Computed values

Formula & Space group & Case & Method & Remark & Result & measured \\
\hline
orthorhombic BaCu$_2$SnSe$_4$ & Ama2 & (010) slab, outermost layer Se, subsurface 2 Ba, from the bulk band edges & r2SCAN+rVV10 & - & electron affinity 2.8 eV & - \\
tetragonal Cd$_2$TeSe & P$\bar{4}$m2 & vanadium atom occupying a Cd lattice site & r2SCAN+rVV10 with HSE06 band edges & further charges may be stable & zero phonon line (hole capture at charge 0) 0.91 eV; relaxation energy (hole capture at charge 0) 0.29 eV; mean phonon energy (hole capture at charge 0) 18 meV; lower bound on the Huang Rhys factor (hole capture at charge 0) 15.9; classical barrier to nonradiative capture (hole capture at charge 0) 0.34 eV; emission peak if radiative (hole capture at charge 0) 0.63 eV & - \\
tetragonal ThNBr & P4/nmm & $\mathrm{Br_{i}}$ defect & HSE06 & - & transition level above valence band (+1/-1) 0.56 eV; transition level below conduction band (+1/-1) 3.07 eV & - \\
B2 VRu & - & (100) slab, outermost layer V, subsurface Ru & r²SCAN & - & work function 3.6 eV & - \\
BiCuPtS3 & P212121 & - & r²SCAN & - & volume 20 Å³ per atom & volume 20.32 Å³/atom (diffraction) \\
4H-SiC & P6$_3$mc & $\mathrm{Al_{Si}}$–$\mathrm{Al_{Si}}$ pair & HSE06 & - & binding energy (positive if they attract) (Al_Si(0) + Al_Si(0) → Al_Si–Al_Si(0)) 0.12 eV; binding energy (positive if they attract) (Al_Si(-1) + Al_Si(0) → Al_Si–Al_Si(-1)) 0.16 eV; binding energy (positive if they attract) (Al_Si(-1) + Al_Si(-1) → Al_Si–Al_Si(-2)) -0.49 eV & - \\
L12 TiPt$_3$ & - & (111) slab, outermost layer TiPt$_3$, subsurface TiPt$_3$ & r²SCAN & - & work function 5.2 eV & work function 5.02 eV (single crystal, (111) face, ultraviolet photoelectron spectroscopy) \\
cubic Ba$_2$CaSeO$_6$ & Fm$\bar{3}$m & (111) slab, outermost layer a half layer of Ca, subsurface Ba, from the bulk band edges & HSE06 & - & ionization energy 3.8 eV & - \\
hexagonal YRu$_3$B$_2$ & P6/mmm & (11$\bar{2}$0) slab, outermost layer a half layer of Ru, subsurface YRuB$_2$ & r²SCAN & - & surface energy 2.3 J/m² & - \\
rhombohedral Hf$_8$C$_4$N & R$\bar{3}$m & (0001) slab, outermost layer a half layer of N, subsurface 4 Hf & r²SCAN & - & outer atoms move out from slab middle (N) -0.32 Å & - \\
AlSnSbO6 & P-31c & Sb vacancy & r2SCAN with HSE06 band edges & further charges may be stable & transition level above valence band (-3/-4) 3.54 eV; transition level below conduction band (-3/-4) 0.02 eV & - \\
monoclinic Zr(AsO$_4$)F & C2/m & (010) slab, outermost layer O, subsurface ZrAsO$_2$F, from the bulk band edges & r²SCAN & - & ionization energy 9.2 eV & - \\
tetragonal Hf$_2$NiAl$_8$ & P4/mmm & (100) slab, outermost layer Hf$_2$NiAl$_3$, subsurface 5 Al and, on the other side, outermost layer 5 Al, subsurface Hf$_2$NiAl$_3$ & r²SCAN & - & mean surface energy 1.57 J/m²; mean tensile surface stress averaged over directions 2.6 N/m & - \\
scheelite-type KTcO$_4$ & - & $\mathrm{Ba_{K}}$ defect & r2SCAN with HSE06 band edges & further charges may be stable; Its formation energy is below zero at every Fermi level, so either the crystal takes up this defect in bulk, or a competing phase that would limit it isn't listed & emission width at 300 K (hole capture at charge 0) 0.65 eV & - \\
3R-MoSe2 & R3m & Mo vacancy & r2SCAN+rVV10 with HSE06 band edges & - & unpaired electrons (charge -1) 1 & - \\
triclinic C$_2$H$_5$KN$_3$O$_3$PS$_2$ & P$\bar{1}$ & (1$\bar{1}$0) slab, outermost layer S, subsurface a half layer of H and HN, from the bulk band edges & HSE06 & - & electron affinity 1.9 eV & - \\
alpha-GeS & - & $\mathrm{N_{S}}$ defect & r2SCAN+rVV10 with HSE06 band edges & - & transition level above valence band (0/-1) 0.27 eV; transition level below conduction band (0/-1) 1.42 eV & - \\
monoclinic HfO2 & P21/c & Lu on Hf's site next to Lu on Hf's site & HSE06 & the host may rearrange around Lu_Hf–Lu_Hf(+1); a lower state of Lu_Hf–Lu_Hf(+1) may be missing & binding energy (positive if they attract) (Fermi level at the host's own trapped hole's level) 1.23 eV & - \\
hafnon (HfSiO$_4$) & - & $\mathrm{Ti_{Si}}$ defect & r2SCAN with HSE06 band edges & further charges may be stable & unpaired electrons (charge 0) 0.00; unpaired electrons (charge -1) 1; unpaired electrons (charge -2) 2 & - \\
tetragonal Pt$_5$GaP & P4/mmm & (101) slab, outermost layer a half layer of Pt, subsurface Pt and Pt & r²SCAN & - & surface energy 1.7 J/m² & - \\
Zr$_x$Ce$_{1-x}$O$_2$ (x = 0.486) & Fm$\bar{3}$m & random solid solution & r²SCAN & - & formation energy -3.7 eV per atom & - \\
tetragonal Y$_4$RuCu$_3$ & P4/mmm & $\mathrm{V_{Cu}}^{0}$ defect, site 2h at 0.5 0.5 0.25, Cu-rich & r²SCAN & - & formation energy 0.8 eV & - \\
cubic Fe$_2$CrSi & Fm$\bar{3}$m & (100) slab, outermost layer 2 Fe, subsurface CrSi, from the bulk band edges & r²SCAN & - & electron affinity 4.1 eV & - \\
wurtzite AlN & P6$_3$mc & $\mathrm{H_{i}}$–$\mathrm{Be_{Al}}$ pair & HSE06 & - & transition level above valence band (0/-2) 4.44 eV; transition level below conduction band (0/-2) 1.16 eV & - \\